Simulation summary

rev-vdW-DF2 run on TiMo2ReTe8 (space group P-6m2) finished: ΔEf = -0.22 eV per atom
PBE run on orthorhombic TaTi (space group Cmmm) finished: DOS within ~0.2 eV of EF = 1.784 states/eV per atom, average Fermi velocity = 3.515 10⁵ m/s
PBEsol run on cubic Li3Sb, in the unit cell of Li3Bi finished: calculated minimum direct band gap = 1.825 eV; vs measured: Li3Sb (Fm-3m): smallest direct gap 3.1 eV (film, optical)
PBEsol run on Mg4SSeTe2 (space group P3m1) finished: effective mass of electrons = 0.21 m0
PBE run on Sr2HfTiO6 (space group P4/mmm) (remark: doubtful) finished: harmonic average of the effective mass of holes over crystal directions = 1.218 m0
PET-MAD-S 1.6+D3(BJ) (machine-learned potential) run on monoclinic AlGa2In3P6 (space group Cm) finished: compression modulus = 73 GPa
PET-OMAD-S+D3(BJ) (machine-learned potential) run on CuPt-ordered InP0.5As0.5, (0001)-plane biaxial strain: +3% finished: cell volume per atom = 27.1 Å^3/atom
CHGNet 0.3.0 (machine-learned potential) run on orthorhombic NiSiTi (space group Pnma), (001)-plane biaxial strain: +3% finished: cell volume per atom = 13.5 Å^3/atom; vs measured: unstrained NiSiTi (Pnma): volume 13.19 Å³/atom (diffraction)
GW (G₀W₀@PBE) run on rhombohedral Al2O3 (space group R3m) finished: calculated minimum direct band gap = 6.359 eV; vs measured: Al2O3 (R-3c): band gap 8.8 eV
PBE+U run on cubic MgNi5O8 (space group F-43m) finished: length of lattice vector a = 8.306 Å
PBEsol run on tetragonal KNbO3, [100] axis strained by +2.4%, remaining dimensions unchanged finished: E_strain = 7.822 meV/atom, stress along the uniaxial loading direction (positive for tension) = 8.289 GPa
MACE-MPA-0+D3(BJ) (machine-learned potential) run on hexagonal Cl2INa3 (space group P-6m2) finished: elastic constant C44 = 2.60 GPa
LAK run on Nb3W2Mo (space group P3m1), +0.8% uniaxial strain along [11-20] finished: DOS within ~0.2 eV of EF = 0.709 states/eV per atom
PBE0@PBE run on orthorhombic Ge2N4Si (space group Imma) finished: calculated VBM–CBM gap = 4.29 eV
PBE run on ReS4W, free-standing 2D crystal finished: DOS within ~0.2 eV of EF = 0.536 states/eV per atom
PET-OMAD-S (machine-learned potential) run on alpha-Ga2O3 (space group R-3c), (0001)-plane biaxial strain: +0.5% finished: E_strain = 0.652 meV/atom, average in-plane stress (tensile positive) = 2.151 GPa